{"formula": "fcc Co", "xc": "DFT-PBE", "elastic modulus C12 [GPa]": 171.3, "elastic modulus C44 [GPa]": 144.2, "maximum local spin moment [μ_B]": 1.669, "Poisson's ratio (Hill)": 0.294, "longitudinal wave speed c_L in a polycrystal [km s⁻¹]": 6.196, "S-wave velocity of the polycrystalline material [km s⁻¹]": 3.349, "lab value": "C12 = 160 GPa (298 K), C44 = 92 GPa (298 K), Poisson's ratio = 0.337 (β (fcc), 298 K); Co (P63/mmc): transverse speed of sound = 3.04 km/s; Co (cubic close-packed (fcc), nanocrystalline, Fm-3m): ordered moment = 1.8 μB (film, 21.6 nm, for Co, 300 K, SQUID magnetometry); Co (hcp, P63/mmc): longitudinal speed of sound = 5798 m/s (polycrystal)"}